Compound	Symmetry	Functional	Spin moment per Os atom [Bohr magnetons]	lab value
KOs2O6	Fd-3m	r2SCAN+D3	0.65	-
tetragonal osmium oxide (OsO2)	P42/mnm	r2SCAN+rVV10	0.00	-
LiCa3OsO6	R-3c	PBE0	1.40	ordered moment 2.2 μB (for Os, neutron powder diffraction)